When Tl3Zn2F7 (R3m) is calculated with r²SCAN, the formation energy is -2.2 eV atom⁻¹. We ran r²SCAN on NaSi (C2/c) (no spin) and found that its formation energy is -0.1 eV atom⁻¹. We ran HSE on CaGa2O(BO3)2 (R32) and found that its formation energy is -2.5 eV atom⁻¹. When Y2Hf3Os2Ir3 (P4/mmm) is calculated with GGA-PBE, the formation energy is -0.8 eV atom⁻¹. We ran r²SCAN on HfCoBC (P4/nmm) and found that its formation energy is -0.6 eV atom⁻¹. When Rb2(OH)2·H2O (Imm2) is calculated with r²SCAN+rVV10, the formation energy is -1.3 eV atom⁻¹. When Mg3WO6 (R-3) is calculated with r²SCAN, the formation energy is -2.7 eV atom⁻¹. We ran r²SCAN on Cs2Ga2GeSb4 (Ibam) and found that its formation energy is -0.4 eV atom⁻¹. When LiBH4 (P4_2/nmc) is calculated with r²SCAN+D4, the formation energy is -0.4 eV atom⁻¹. Experiment gives LiBH4 (Pnma) a formation enthalpy of -184.7 kJ/mol, or -0.3191 eV/atom (powder, 298.15 K, calorimetry of hydrolysis in aqueous HCl). When anti-CdI2-type Ta2C is calculated with r²SCAN, the formation energy is -0.7 eV atom⁻¹. As measured, it has a formation enthalpy of -197.6 kJ/mol (α, hexagonal, 298 K). When Cs2AgCoBr6 (Fm-3m) is calculated with r²SCAN+rVV10, the formation energy is -1.1 eV atom⁻¹. When Gd4O4Se3 (Amm2) is calculated with GGA-PBE, the formation energy is -2.8 eV atom⁻¹. We ran GGA-PBE on Li6SeS2 (Immm) and found that its formation energy is -1.3 eV atom⁻¹. When RhBi3 (Pnma) is calculated with r²SCAN+D4, the formation energy is -0.1 eV atom⁻¹. We ran r²SCAN on Zr2FeNiSi2 (P-62m) and found that its formation energy is -0.8 eV atom⁻¹. When Na5Cr3F14 (P2_1/c) is calculated with r²SCAN+U, the formation energy is -3.1 eV atom⁻¹. We ran r²SCAN on GdPaPt2 (P2_1/m) and found that its formation energy is -1.1 eV atom⁻¹. When (H3O)AsO3 (P21) is calculated with r²SCAN, the formation energy is -1.1 eV atom⁻¹. As measured, (H3O)AsO3 (phase not stated) has a formation enthalpy of -900.4 kJ/mol (298 K). We ran GGA-PBE on NaICl2 (R-3m) and found that its formation energy is -1.0 eV atom⁻¹. We ran r²SCAN on spinel Fe2VO4 and found that its formation energy is -1.9 eV atom⁻¹. When Sn3Se4 (I-43d) is calculated with GGA-PBE, the formation energy is -0.3 eV atom⁻¹. When NaAl2OF5 (P4/mmm) is calculated with r²SCAN, the formation energy is -3.5 eV atom⁻¹. We ran r²SCAN+rVV10 on KCrIBr2 (P4/mbm) and found that its formation energy is -1.3 eV atom⁻¹. When Na2Ti3O7 (P2_1/m) is calculated with r²SCAN+rVV10, the formation energy is -3.1 eV atom⁻¹. Experiment gives it a formation enthalpy of -3482 kJ/mol (298 K, Kubaschewski's thermochemical tables).